DFT results

Ni2In-type MnCoGe, +3% [112̄0] uniaxial strain / GGA-PBEsol / magnetization M: 0.9 Bohr magnetons per atom [expt.: unstrained MnCoGe (P63/mmc): net moment = 0.927 μB/atom]
TiReSSe3 (space group P3m1) / rVV10 / magnetization M: 0.1 Bohr magnetons per atom
tetragonal Y₆Co₄NiPd (space group I4/mmm, no. 139) / HSE06 / magnetization M: 0.2 Bohr magnetons per atom
tetragonal Ba₂MnZn₂As₂O₂ (space group I4/mmm, no. 139), (001)-plane biaxial strain: -1% / r²SCAN / magnetization M: 0.5 Bohr magnetons per atom
rhombohedral Cr₂Ge₂STe₃ (space group R3m, no. 160) / GGA-PBEsol / magnetization M: 1.0 Bohr magnetons per atom
paramontroseite VO₂, (001)-plane biaxial strain: +1% / GGA-PBEsol / magnetization M: 0.3 Bohr magnetons per atom
tetragonal Pt₂NiGa (space group P4/mmm, no. 123), +6.75% [001]/[100] shear strain / optB88-vdW / magnetization M: 0.1 Bohr magnetons per atom
cubic VCu₂Al (space group Fm3̄m, no. 225) / GGA-PBEsol / magnetization M: 0.3 Bohr magnetons per atom
Zr2CoIr3In2 (space group C222), +3% biaxial strain in the (010) plane / rev-vdW-DF2 / magnetization M: 0.1 Bohr magnetons per atom
rhombohedral CaCrF₆ (space group R3̄m, no. 166), constrained to the SrCrF₆ lattice / GGA-PBEsol / magnetization M: 0.2 Bohr magnetons per atom
tetragonal MoFe₂ScN (space group P4/mmm, no. 123), constrained to the MoFe₂GaN lattice / mBEEF / magnetization M: 0.8 Bohr magnetons per atom
cubic Mn₂CoGe (space group F4̄3m, no. 216) / r²SCAN (remark: doubtful: the run may have ended in a false, metastable or unconverged electronic or spin state) / magnetization M: 2.2 Bohr magnetons per atom [expt.: saturation moment per atom = 0.7475 μB (polycrystal, 5 K, SQUID)]
alpha-Co (space group P6₃/mmc, no. 194), +4.5% [11̄00]/[0001] shear strain / rMS-RPBEl (remark: doubtful: the cells may differ in a second way, such as a distortion that only some of them made, so their differences needn't come from the stated change) / magnetization M: 1.7 Bohr magnetons per atom [expt.: unstrained Co (P63/mmc): saturation moment per atom = 1.72 μB (bulk)]
normal spinel CuGa₂O₄ / GGA-PBEsol / magnetization M: 0.1 Bohr magnetons per atom
cubic MnAl (space group Pm3̄m, no. 221), (110)-plane biaxial strain: +0.8% / r²SCAN / magnetization M: 1.7 Bohr magnetons per atom
Co2AuCu (space group P4/mmm) / HSE06 / magnetization M: 1.1 Bohr magnetons per atom
cubic FeWF₆ (space group Fm3̄m, no. 225) / HLE17 / magnetization M: 0.2 Bohr magnetons per atom
tetragonal CrPt₂Pd (space group P4/mmm, no. 123) / r²SCAN / magnetization M: 0.7 Bohr magnetons per atom
cubic Dy₂CuAu (space group Fm3̄m, no. 225), +3% [110]/[001] shear strain / optPBE-vdW / magnetization M: 2.3 Bohr magnetons per atom
rhombohedral BaLa₂Mn (space group R3m, no. 160) / GGA-PBEsol / magnetization M: 0.3 Bohr magnetons per atom
MgGdPtGe2 (space group I-4m2) / HSE06 / magnetization M: 1.4 Bohr magnetons per atom
tetragonal Ti₂CuIn (space group P4/mmm, no. 123), constrained to the Ti₂PdIn lattice / r²SCAN (remark: doubtful) / magnetization M: 0.6 Bohr magnetons per atom
tetragonal FePt₂Ni (space group P4/mmm, no. 123) / WC / magnetization M: 1.2 Bohr magnetons per atom
orthorhombic Co₂MnNiB₂ (space group Fmm2, no. 42), +2.25% [001]/[100] shear strain / MN15-L (remark: doubtful) / magnetization M: 0.2 Bohr magnetons per atom
rhombohedral MnSiO₃ (space group R3̄, no. 148), (0001)-plane biaxial strain: +1.6% / r²SCAN / magnetization M: 0.0 Bohr magnetons per atom
CoFCl (space group P21/m) / rVV10 / magnetization M: 1.0 Bohr magnetons per atom
cubic NiCu (space group Pm3̄m, no. 221), constrained to the PdCu lattice / GGA-PBEsol / magnetization M: 0.1 Bohr magnetons per atom
triclinic Mn₃V₂O₈ (space group P1̄, no. 2) / vdW-DF-cx / magnetization M: 1.2 Bohr magnetons per atom
orthorhombic Li₃CoO₄ (space group Cmmm, no. 65), constrained to the Li₃IrO₄ lattice / GGA-PBEsol / magnetization M: 0.2 Bohr magnetons per atom
α-Sr2VO4 (space group I4/mmm), +3% biaxial strain in the (001) plane / r2SCAN+rVV10 / magnetization M: 0.1 Bohr magnetons per atom
NbAgCo4 (space group F-43m) / WC (remark: doubtful) / magnetization M: 0.5 Bohr magnetons per atom
orthorhombic LaMn₂Ge₂N (space group Cmmm, no. 65), (001)-plane biaxial strain: +1% / r²SCAN / magnetization M: 0.0 Bohr magnetons per atom